HSE06 predicts that MgCd2S2Se [Imm2] (at 2 GPa) has a calculated E<sub>g</sub> (direct) of 2.496 eV.
DD-RSH-CAM+SOC gives GaClBrI [P21/m] a calculated E<sub>g</sub> (direct) of 5.778 eV.
r2SCAN0 predicts that Rb2TlInO4 [P2/m] (+2% biaxial strain in the (010) plane) has a calculated E<sub>g</sub> (direct) of 3.503 eV.
TASK predicts that MgZnO2 [P4/nmm] (-3% biaxial strain in the (001) plane, other dimensions held) has a calculated E<sub>g</sub> (direct) of 5.242 eV. In the lab, MgZnO2 (alloy, P63mc) shows a band gap of 4.5 eV (film).
AM05 gives post-perovskite SnCaO<sub>3</sub> a calculated E<sub>g</sub> (direct) of 2.680 eV.
Hartree-Fock gives GaScBaTe<sub>4</sub> [P-42m, #111] (in the BaAlGaTe<sub>4</sub> lattice) a calculated E<sub>g</sub> (direct) of 7.712 eV.
HSE06 gives Ca<sub>2</sub>BaP<sub>2</sub> [P-3m1, #164] (under uniaxial strain of +3% in the [11-20] direction, other dimensions fixed) a calculated E<sub>g</sub> (direct) of 2.312 eV, a strain energy per atom of 6.009 meV per atom and a uniaxial stress σ (positive in tension) of 2.129 GPa.
AM05 predicts that AgMgCsS<sub>2</sub> [Cmme, #67] (-3% (010) biaxial strain) has a calculated E<sub>g</sub> (direct) of 2.300 eV.
DD-RSH-CAM predicts that Al<sub>3</sub>BN<sub>4</sub> [P-43m, #215] (+0.5% (110) biaxial strain) has a calculated E<sub>g</sub> (direct) of 5.494 eV.
HSE06 predicts that YNa<sub>2</sub>AgCl<sub>6</sub> [R3, #146] has a calculated E<sub>g</sub> (direct) of 5.434 eV.
revPBE0 gives Co<sub>2</sub>ZrHfAs<sub>2</sub> [P-4m2, #115] (in the HfZrIr<sub>2</sub>As<sub>2</sub> lattice) a calculated E<sub>g</sub> (direct) of 2.119 eV.
HSE06 gives MoCs<sub>2</sub>O<sub>2</sub>S<sub>2</sub> [C2/c, #15] a calculated E<sub>g</sub> (direct) of 3.340 eV.
HSE06 predicts that In<sub>2</sub>GaNaCl<sub>6</sub> [R-3, #148] has a calculated E<sub>g</sub> (direct) of 4.064 eV, a VRH shear modulus G of 5.86 GPa, an E<sub>Hill</sub> of 15.80 GPa, a VRH Poisson's ratio of 0.349, a polycrystalline longitudinal sound velocity of 2.762 km s⁻¹ and a polycrystalline transverse sound velocity of 1.329 km s⁻¹.
rVV10 predicts that ScLuTe<sub>2</sub>BrCl [Pmm2, #25] (+3% (001) biaxial strain) has a calculated E<sub>g</sub> (direct) of 1.067 eV.
HSE06 predicts that In<sub>4</sub>P<sub>3</sub>As [Amm2, #38] has a calculated E<sub>g</sub> (direct) of 1.088 eV.
r2SCAN+SOC predicts that Al<sub>8</sub>P<sub>5</sub>Sb<sub>3</sub> [Pm, #6] has a calculated E<sub>g</sub> (direct) of 0.740 eV.
evGW0@PBEsol predicts that Zn<sub>3</sub>MgS<sub>4</sub> [P-43m, #215] (-3% (001) biaxial strain) has a calculated E<sub>g</sub> (direct) of 3.777 eV. Experimentally, Zn0.75Mg0.25S (alloy, P63mc) has a band gap of 3.95 eV (film, 300 K, optical transmission).
HSE06 predicts that In2Al2P3As [R3m] has a calculated E<sub>g</sub> (direct) of 1.751 eV.
HSE06 gives SnIrTe [P2<sub>1</sub>/c, #14] (-4.5% (001) biaxial strain, out-of-plane dimension fixed) a calculated E<sub>g</sub> (direct) of 1.105 eV.
B1WC gives HgCs<sub>2</sub>Po<sub>2</sub> [C2/m, #12] (+1.5% axial strain in the [001] direction) a calculated E<sub>g</sub> (direct) of 1.935 eV.
DD-r2SCANH+SOC gives HgZn3Se4 [P-43m] a calculated E<sub>g</sub> (direct) of 1.668 eV.
HSE06 gives TiSiO<sub>4</sub> [I-4, #82] (+2% (001) biaxial strain, out-of-plane dimension fixed) a calculated E<sub>g</sub> (direct) of 5.802 eV.
HSE06 gives Ti<sub>2</sub>N<sub>2</sub>O [I4/mmm, #139] a calculated E<sub>g</sub> (direct) of 2.128 eV.
HISS gives Zn<sub>4</sub>SeTe<sub>3</sub> [R3m, #160] a calculated E<sub>g</sub> (direct) of 1.953 eV and a harmonic average of the effective mass of holes over crystal directions of 0.267 m_0.